ferroelectric NaNO$_2$, (100) plane strained biaxially by -2.4%
functional: PBE+D4
calculated energy gap: 2.5 eV
measured: unstrained NaNO2 (Imm2): optical gap = 3.14 eV (293.15 K, optical absorption edge)

copper cadmium tin oxide Cu$_2$CdSnO$_4$ (I4mm)
functional: r2SCAN+D3(BJ)
electronic DOS in a window of about ±0.2 eV centered on the Fermi energy: 0.378 states/eV per atom

cinnabar-type HgSe, (0001) plane strained biaxially by +1%
functional: SevenNet-l3i5+D3(BJ) (machine-learned potential)
volume: 26 Å³/atom
measured: unstrained HgSe (F-43m): volume = 28.15 Å³/atom (diffraction)

strontium titanium niobium oxide Sr$_2$TiNbO$_6$ (P4/mmm)
functional: MACE-MPA-0 (machine-learned potential)
shear modulus (VRH average): 90.18 GPa
Young's modulus (Voigt–Reuss–Hill average): 230.5 GPa
single-crystal elastic constant C11: 331.1 GPa
single-crystal elastic constant C12: 92.75 GPa
single-crystal elastic constant C13: 97.52 GPa
single-crystal elastic constant C33: 318.7 GPa

wolframite-type ScNbO4 (P2/c), +1% biaxial strain in the (001) plane
functional: r2SCAN
hole effective mass (harmonic mean over directions): 2.550 m_0
strain energy E$_s$: 1.917 meV/atom
average in-plane normal stress (+ tensile, − compressive): 2.913 GPa

lanthanum titanium oxide LaTiO$_3$ (P3m1)
functional: PBE
electronic DOS in a window of about ±0.2 eV centered on the Fermi energy: 0.465 states/eV per atom
spin polarization ratio near the Fermi energy: 98.89 %
largest single-site spin moment (m$_{max}$): 0.917 μ_B
measured: LaTiO3 (orthorhombically distorted perovskite, Pnma): ordered moment = 0.46 μB (for Ti, neutron scattering)

NbZrSiGe (Pmm2)
functional: PBEsol
electronic DOS in a window of about ±0.2 eV centered on the Fermi energy: 0.495 states/eV per atom

tetragonal perovskite TiPbO$_3$, under uniaxial strain of +0.8% in the [110] direction
functional: PBEsol
volume: 13 Å³/atom
measured: unstrained TiPbO3 (P4mm): volume = 12.68 Å³/atom (298 K, diffraction)

PdNi3Si4 (Amm2)
functional: MACE-MPA-0 (machine-learned potential)
enthalpy of formation: -0.4 eV atom⁻¹

barium strontium titanium oxide BaSrTi$_2$O$_6$ (P4mm)
functional: PBE
enthalpy of formation: -3.1 eV atom⁻¹

ZrSSe, sheet
functional: PBEsol
calculated energy gap: 0.4 eV

Na (Im-3m)
functional: PBEsol
single-crystal elastic constant C44: 6.32 GPa
ν$_{VRH}$: 0.340
measured: C44 = 4.19 GPa (single crystal, 299 K, low reliability), Poisson's ratio = 0.34 (bcc, 298 K, annealed)

intermetallic CoNi (R$\bar{3}$m)
functional: PBEsol
volume: 10 Å³/atom

titanium molybdenum sulfide TiMoS$_4$ (P$\bar{6}$m2), P = 0.5 GPa
functional: r2SCAN+D3(BJ)-ATM
volume: 18 Å³/atom

Ir3PdGeSi3 (Pm)
functional: PET-OMat-S (machine-learned potential)
volume: 15 Å³/atom

Ga$_2$PBr (R3m)
functional: PBE+D3(BJ)
single-crystal elastic constant C13: 8.64 GPa
single-crystal elastic constant C33: 31.11 GPa
single-crystal elastic constant C44: 5.41 GPa
ν$_{VRH}$: 0.283

intermetallic La$_2$Pt$_3$Pd$_3$ (P$\bar{4}$m2), (100)-plane biaxial strain: +2%, cell clamped out of plane
functional: LDA
strain energy E$_s$: 14.72 meV/atom
average in-plane normal stress (+ tensile, − compressive): 6.319 GPa

ordered Mg$_{0.5}$Zn$_{0.5}$O (Pmm2), atomic ordering with Pmm2 symmetry
functional: rigid-ion Morse (force field)
relative energy E$_{rel}$ (reference: Pm ordering): 0.452 meV/atom

ordered W$_{0.5}$Mo$_{0.5}$Se$_2$ (P$\bar{6}$m2), (0001) plane strained biaxially by +1.6%
functional: PBEsol
calculated E$_g$^dir: 1.123 eV
measured: unstrained W0.5Mo0.5Se2 (alloy, P63/mmc): smallest direct gap = 1.6 eV (80 K, reflectance)

InAl2Sb3 (P3m1)
functional: LDA
hole effective mass (harmonic mean over directions): 0.094 m_0

MoSeTe, free-standing 2D crystal, in-plane strain: +2%, biaxial
functional: PBEsol
remark: doubtful
E$_{vac}$ − E$_{VBM}$: 5.6 eV

tantalum phosphide TaP (P$\bar{6}$m2), (0001)-plane biaxial strain: +2.4%, cell clamped out of plane
functional: PET-OMat-S (machine-learned potential)
remark: without LO-TO splitting
maximum zone-center phonon frequency (no LO-TO splitting): 349 cm^-1
measured: unstrained TaP (non-centrosymmetric body-centred tetragonal (NbAs type), I41md): highest zone-centre phonon = 410.9 cm⁻¹ (single crystal, 300 K, polarized micro-Raman)

tetragonal perovskite NbKO$_3$, under uniaxial strain of +2.4% in the [100] direction
functional: PBEsol
calculated energy gap: 1.5 eV

ordered In$_{0.75}$Ga$_{0.25}$P (Cm)
functional: HSE06@PBE
calculated energy gap: 1.1 eV
measured: In0.75Ga0.25P (P63mc): band gap = 1.6 eV (nanostructure, 10 K, photoluminescence assigned to band-to-band emission)